Task: estimate the LDA result for a free-standing 2D crystal of indium monoselenide.
Answer: CBM depth below vacuum 4.46 eV

Task: estimate the rev-vdW-DF2 result for palladium(II) bromide (C2/c, monoclinic).
Answer: ΔEf -0.49 eV/atom
In experiments on PdBr2 (P21/c), the formation enthalpy is -104.2 kJ/mol (298 K).

Task: estimate the MACE-MPA-0 (machine-learned potential) result for HfSnGeSiO8 (Cmm2, orthorhombic) ((1+1) SL).
Answer: θD^el 621.0 K

Task: estimate the MACE-MPA-0+D3(BJ) (machine-learned potential) result for orthorhombic SiS2 (Ibam).
Answer: volume per atom 24.2 Å^3/atom
In the lab, it shows a volume of 24.65 Å³/atom (diffraction).

Q: What does PBEsol give for Ni2InSb (Pmn21, orthorhombic)?
A: The calculated energy gap is 0.00 eV.

Task: estimate the PBEsol result for KLaTiRuO6 (P4mm, tetragonal) ((1+1) SL).
Answer: volume per atom 11.8 Å^3/atom

Task: estimate the PBE+D3(BJ) result for a free-standing 2D crystal of BiSbTe3 (bilayer, one layer rotated by 180°, Te directly above Te) (remark: doubtful).
Answer: ionization energy 4.88 eV

Task: estimate the PBE result for a sheet of HfSTe (two layers, turned 180°, S over Hf) (remark: doubtful).
Answer: vacuum work function 4.73 eV

Q: What does PET-OMat-S (machine-learned potential) give for Li2Ag4SnGe (P4/nmm, tetragonal) ((2+2) SL)?
A: The G_Hill is 17.03 GPa, the Hill-averaged Young's modulus is 46.81 GPa, the polycrystalline Poisson's ratio ν (Hill average) is 0.374, the polycrystalline longitudinal elastic wave velocity vl is 3.369 km s⁻¹, the aggregate shear-wave velocity VS is 1.510 km s⁻¹ and the θD^el is 194.6 K.

Task: estimate the PBE result for Mg3Zn3S4Se2 (R3, rhombohedral) ((2+2) SL) (remark: doubtful: it includes the strain energy of another functional's geometry).
Answer: ΔEf -1.02 eV/atom

Task: estimate the RPBE result for BaAsP (P6/mmm, hexagonal) ((1+1) SL).
Answer: DOS within ~0.4 eV of EF 0.434 states/eV per atom

Task: estimate the PBE result for α-iron.
Answer: density 8.194 g/cm^3, average nearest-neighbor distance 2.450 angstrom, a 2.829 angstrom and mean separation ⟨d⟩ between iron and its 8 closest neighbors 2.450 angstrom
Experimentally, Fe (Im-3m) has a density of 7.9 g/cm³ (99.95% pure) and a = 2.86 Å (α, bcc, 293 K).

Task: estimate the PET-OMat-S (machine-learned potential) result for HfZrPd2Sn2 (P-4m2, tetragonal) ((2+2) SL).
Answer: volume per atom 21.6 Å^3/atom

Task: estimate the r2SCAN result for ordered AlAs0.5P0.5 (R3m, rhombohedral) ((1+1) SL).
Answer: θD^el 471.3 K

Q: What does PBEsol give for Cs2CdPbBr3Cl3 (R-3m, rhombohedral) ((2+2) SL)?
A: The calculated energy gap is 1.97 eV.

Q: What does LDA give for low-cristobalite gallium phosphate?
A: The a is 6.829 angstrom, the unit-cell edge length b is 6.869 angstrom, the unit cell dimension c is 6.786 angstrom, the density is 3.437 g/cm^3, the average nearest-neighbor distance is 1.581 angstrom and the mean separation ⟨d⟩ between gallium and its 4 closest neighbors is 1.811 angstrom.
When it is measured, a = 6.988, b = 6.962, c = 6.877 Å (powder, diffraction, on the paper's own axes) and the density is 3.26 g/cm³ (orthorhombic (pseudotetragonal), metastable modification, X-ray density).

Task: estimate the r2SCAN+rVV10 result for a free-standing 2D crystal of tungsten diselenide (bilayer, 0° twist, Se atop Se).
Answer: calculated energy gap 1.60 eV

Q: What does PBE+D3(BJ) give for a free-standing 2D crystal of InGaSSe (bilayer, 180° twist, Se on top of Ga)?
A: The CBM depth below vacuum is 4.67 eV.

Q: What does PBEsol+D3(BJ) give for a free-standing 2D crystal of ordered InSe0.5S0.5 (two monolayers in the same orientation, sulfur above selenium)?
A: The calculated energy gap is 1.45 eV.

Task: estimate the r2SCAN result for K2SnGeSb2 (P3m1, trigonal) ((2+2) SL).
Answer: bulk modulus B 26 GPa

Q: What does SevenNet-l3i5 (machine-learned potential) give for TaWMo2As4 (Pmm2, orthorhombic)?
A: The ΔEf is -0.23 eV/atom.

Q: What does PBEsol give for ZrWN2 (P-6m2, hexagonal) ((4+4) SL)?
A: The ΔEf is -0.90 eV/atom.

Task: estimate the HSE06@PBE result for RbAgY2F8 (P2/m, monoclinic) ((1+1) SL).
Answer: calculated energy gap 5.05 eV

Task: estimate the PET-MAD-S 1.6 (machine-learned potential) result for CuAu-ordered Ga2SbAs (P-4m2) (1 + 1 superlattice).
Answer: volume per atom 25.8 Å^3/atom

Q: What does PBEsol give for TaAlAg2 (Pccm) (2 + 2 superlattice)?
A: The volume per atom is 16.7 Å^3/atom.

Q: What does PBEsol give for Li2SrTa2O7 (I4/mmm)?
A: The mh* (harmonic average over directions) is 1.504 m_0.

Task: estimate the PET-OMAD-S (machine-learned potential) result for Hf4CN (I-4m2).
Answer: stiffness matrix element C44 83.84 GPa and highest Γ-point phonon frequency of the simulation cell 614.0 cm^-1

Q: What does HSE06@PBE give for a free-standing 2D crystal of MoSeTe (two monolayers in the same orientation, tellurium above selenium)?
A: The calculated smallest direct gap is 1.415 eV.

Q: What does r2SCAN give for HfCrCN (P3m1) (remark: not the ground state)?
A: The DOS within ~0.4 eV of EF is 0.438 states/eV per atom, the spin polarization near EF is 44.84 % and the maximum spin magnetic moment on a single atom is 2.113 Bohr magnetons.

Q: What does HSE06 give for a free-standing 2D crystal of gallium selenide (bilayer, one layer rotated by 180°, Se at the hollow site)?
A: The CBM depth below vacuum is 3.57 eV.

Q: What does HSE06 give for a free-standing 2D crystal of magnesium iodide?
A: The calculated energy gap is 4.60 eV.

Q: What does LDA give for Co2Pt2CuNi (Pmm2) (1 + 1 superlattice)?
A: The total magnetic moment per atom is 0.83 μB/atom.